Calculated properties

Compound	Symmetry	Case	measured	Method	Remark	Result
Hg2MgSSe2	Cmc21	-	-	HSE12s	-	theoretical Eg^dir 1.349 eV
InAg5Au6	Immm	(001) surface, 18.2 Å slab	-	GGA-PBEsol	-	N(E) within ~0.2 eV of EF 0.294 states/eV per atom
orthorhombic indium monosulfide	-	-	band gap 1.9 eV (single crystal, 300 K, optical measurements)	WC	-	theoretical maximum bandgap in the neighbourhood of the Fermi energy 0.790 eV; theoretical energy of the lowest unoccupied state relative to the highest occupied state 0.790 eV
Pd2Ge	P31m	Ge-site Ni (site 1 of 2), 1 of 9 replaced	-	LDA	-	N(E) within ~0.4 eV of EF 0.524 states/eV per atom; near-EF spin polarization -13.34 %; M_tot per cell 0.936 μB; highest spin moment of any atom 0.537 μB
HgAg2GeS2Te2	Fmm2	(110) surface, 12.0 Å slab	-	r²SCAN	-	conduction band minimum below the vacuum level 4.26 eV
Rh3IrY2Ge4	C222	Ge-site Bi (next to 1 Ge and 4 Rh), 1 of 12 replaced	-	TM	doubtful: it includes the strain energy of another functional's geometry	substitution energy E_sub 2.09 eV
Pt2Sn2TiSe10	C2/m	atomically thin sheet, 1 ML	-	HSE06+D3(BJ)	doubtful: it includes the strain energy of another functional's geometry	formation enthalpy -0.44 eV atom⁻¹
VTi6Sb2	P-62m	Sb-site Sn, 1 of 6 replaced	-	HSE06	-	substitution energy E_sub 0.65 eV
BeP2	P21/c	(001) surface, 10.3 Å film	-	GGA-PBEsol	-	conduction band minimum below the vacuum level 4.88 eV
silica	P6322	O-site H (site 1 of 2), 1 of 24 replaced	undoped SiO2 (amorphous): band gap 8.9 eV (approximate)	evGW0@r2SCAN	doubtful	theoretical maximum bandgap in the neighbourhood of the Fermi energy 4.692 eV
thortveitite-type indium disilicate	-	In-site Ti, 1 of 8 replaced	-	r²SCAN	-	cell parameter a 6.627 Å; b-axis length 8.610 Å; c lattice constant 4.690 Å; average bond length at the dopant site (6 nearest neighbors) 2.081 Å; volume change per atom -1.084 %
Ga5InNP4As	R3	-	-	GGA-PBEsol	-	formation energy referenced to the R3 phases of In6NP4As and Ga6NP4As 3.346 meV atom⁻¹